First-principles data

Calculations on Co2 Fe2 Ni1 Pt1 (space group P4/mmm, no. 123) with DFT (PBE) yield a cell volume per atom of 12.2 Å³ per atom.

Calculations on hcp iridium (space group P63/mmc, no. 194) with DFT (PBEsol) yield a cell volume per atom of 14.1 Å³ per atom. Experiment gives Ir (Fm-3m) a volume of 14.15 Å³/atom (diffraction).

Calculations on β-CuCNS (space group P63mc, no. 186) with DFT (LDA) yield a formation energy per atom of 0.10 eV/atom.

Calculations on ordered W0.75Mo0.25Se1.5Te0.5 (space group P3m1, no. 156) ((0001) biaxial strain, ε = -1.5%) with DFT (LDA) yield an electron band mass of 0.46 m₀.

Calculations on C2 Nb1 V1 (space group P-6m2, no. 187) (at 5 gigapascals) with DFT (LDA) (remark: doubtful) yield a cell volume per atom of 9.9 Å³ per atom.

Calculations on Cr1 F12 Ir1 K6 (space group R-3m, no. 166) with rSCAN yield a maximum local spin moment of 2.746 Bohr magnetons.

Calculations on Co5 Mo3 (space group R32, no. 155) with PET-OMat-S (machine-learned potential) yield a formation energy per atom of 0.13 eV/atom.

Calculations on MgZnCl4 (space group P2/m) (on the lattice of MgCdCl4) with HSE06@PBE yield a calculated direct band gap of 5.261 eV.

Calculations on Cu1 O4 Sc1 Si1 (space group I212121, no. 24) (at 3 gigapascals) with DFT (r2SCAN) yield a cell length a of 7.653 Å, a lattice constant b of 6.741 Å, a lattice parameter c of 6.087 Å, a calculated density of 4.243 g cm⁻³, a mean nearest-neighbour distance of 1.741 Å and a ⟨d⟩ from the Sc site to its 4 NNs of 2.052 Å.

Calculations on La1 Si2 Zn3 (space group P6/mmm, no. 191) with SevenNet-l3i5 (machine-learned potential) yield a formation energy per atom of -0.22 eV/atom.

Calculations on ordered Ta0.5Nb0.5Sb (space group Imm2, no. 44) with PET-MAD-S 1.6+D3(BJ) (machine-learned potential) yield a cell volume per atom of 21.0 Å³ per atom.

Calculations on C1 N1 Sc1 (space group C2/m, no. 12) with DFT (r2SCAN) yield a formation energy per atom of -0.72 eV/atom.

Calculations on ScIn3O6 (space group R3) (+1.6% biaxial strain in the (0001) plane) with DFT (PBE) yield a cell volume per atom of 13.1 Å³ per atom.

Calculations on C1 N1 Nb1 Ti1 (space group R3m, no. 160) with DFT (PBEsol) yield a N(E) within ~0.2 eV of EF of 0.336 states/eV per atom and a mean Fermi speed of 6.435 10⁵ m/s.

Calculations on ordered Hf0.5Ti0.5Si1.5Ge0.5 (space group Cm, no. 8) with DFT (LDA) yield a calculated band gap Eg of 0.00 eV.

With DFT (PBE), we obtain for ordered Sn0.125Si0.375Ge0.5 (space group Amm2, no. 38) ((010) biaxial strain, ε = +2.4%) a distance from Sn to its farthest first-shell neighbor of 2.632 Å and a lattice strain Δd/d0 of the (010) planes of -1.086 %.

Calculations on Au3 Rb1 Se2 (space group P-3m1, no. 164) ((0001) biaxial strain, ε = +3.6%) with DFT (PBE) yield a calculated band gap Eg of 1.53 eV.

With vdW-DF, we obtain for Sb2 Si1 Zn1 (space group P4/mmm, no. 123) (remark: doubtful) a mean Fermi speed of 8.502 10⁵ m/s.

With PET-OMat-S (machine-learned potential), we obtain for zirconium(IV) carbide (space group P63/mmc, no. 194) (optimized from the NiAs prototype) a total energy with respect to the NaCl-type structure of 545.7 meV per atom.

Calculations on Hf1 S4 Sn1 (space group P-3m1, no. 164) (+1.6% strain applied along the [11-20] axis) with GW (G₀W₀@PBE) yield a calculated band gap Eg of 1.84 eV.

Calculations on Co1 Fe1 Ni1 Pt1 (space group Pmmm, no. 47) with TPSS (remark: doubtful) yield a mean Fermi speed of 3.973 10⁵ m/s.

Calculations on Pb3Zr2TiO9 (space group Amm2) (-4.5% biaxial strain in the (100) plane) with DFT (r2SCAN) yield a harmonic average of the effective mass of holes over crystal directions of 0.631 m₀, an E(ε) − E(0) of 46.93 meV per atom and an average of the two in-plane principal stresses (tension taken as positive) of -13.42 GPa.

Calculations on Ni3GaBi (space group P-6m2) with AM05 yield a N(E) within ~0.2 eV of EF of 0.642 states/eV per atom.

With EAM (force field), we obtain for Co2 Pd1 Pt1 (space group Pmmm, no. 47) ((001) biaxial strain, ε = +0.75%) an average of the two in-plane principal stresses (tension taken as positive) of 2.305 GPa.

With DFT (PBEsol), we obtain for Li2VNbO6 (space group Amm2) a calculated direct band gap of 2.247 eV.

With PBE+D3(BJ), we obtain for ordered AuBr0.5I0.5 (space group Amm2, no. 38) ((010) biaxial strain, ε = +2%) a N(EF) of 0.088 states/eV per atom and an average of the two in-plane principal stresses (tension taken as positive) of 1.840 GPa.

With PBE+U, we obtain for Cu2Fe2Nb2O9 (space group P-3c1) a maximum local spin moment of 4.220 Bohr magnetons.

With DFT (r2SCAN), we obtain for Mo1 N2 Ru1 (space group P3m1, no. 156) a N(E) within ~0.2 eV of EF of 0.646 states/eV per atom.

Calculations on ordered CdS0.5Se0.5 (space group P-4m2, no. 115) (-1% strain applied along the [100] axis) with DFT (PBEsol) yield a cell volume per atom of 26.1 Å³ per atom.

Calculations on PbO (space group Cmce) with HSE06@PBE yield a calculated direct band gap of 2.619 eV. In experiments on PbO (P4/nmm), the smallest direct gap is 2.84 eV (300 K, optical absorption).

With DFT (PBE), we obtain for ordered Ge0.5Sn0.5O2 (space group P-4m2, no. 115) (remark: without LO-TO splitting) a highest Γ-point phonon frequency of 740 cm⁻¹.

Calculations on I2 P1 Pb1 Y1 (space group P-6m2, no. 187) (at 2 gigapascals) with PET-OMAD-S+D3(BJ) (machine-learned potential) (remark: without LO-TO splitting) yield a highest Γ-point phonon frequency of 397 cm⁻¹.